Task: estimate the HSE06 result for a (100)-oriented surface of orthorhombic ordered In0.2Ga0.8Sb (space group Imm2, #44) (6.6 Å thick film).
Answer: CBM depth below vacuum 4.3 eV

Task: estimate the r2SCAN result for Pd incorporated on the Cd sublattice in chalcopyrite CdSiAs2 (sublattice concentration 1/10).
Answer: ΔE_sub 0.8 eV

Q: What does PBEsol give for a neutral vacant As site (site 1 of 3) in rhombohedral GaAl5PAs5 (space group R3, #146) (24 atoms per supercell, pure elements as reference) (remark: doubtful)?
A: The energy of formation is 3.8 eV.

Q: What does r²SCAN+rVV10 give for cubic Co (space group Fm-3m, #225)?
A: The density of states within about 0.4 eV of the Fermi energy is 0.739 states/eV per atom, the degree of spin polarisation around EF is -65.69 % and the max. atomic spin moment ms is 1.907 μ_B.
As measured, Co (cubic close-packed (fcc), nanocrystalline, Fm-3m) has an ordered moment of 1.8 μB (film, 21.6 nm, for Co, 300 K, SQUID magnetometry).

Task: estimate the HSE12s result for the (110) surface of VRh3Ga2 (space group P4/mmm) (6.0 Å film).
Answer: computed bandgap 0.0 eV

Task: estimate the r2SCAN result for a (11-20)-oriented surface of rhombohedral BaRhCu2 (space group R3m, #160) (6.4 Å thick film).
Answer: WF 3.1 eV

Task: estimate the LDA result for a (001)-oriented surface of tetragonal TaPt2 (space group I4/mmm, #139) (12.6 Å thick film).
Answer: density of states within about 0.2 eV of the Fermi energy 0.560 states/eV per atom

Q: What does r2SCAN give for the (010) surface of Y8Zn2In (space group C2/m) (7.7 Å film)?
A: The density of states within about 0.2 eV of the Fermi energy is 1.271 states/eV per atom.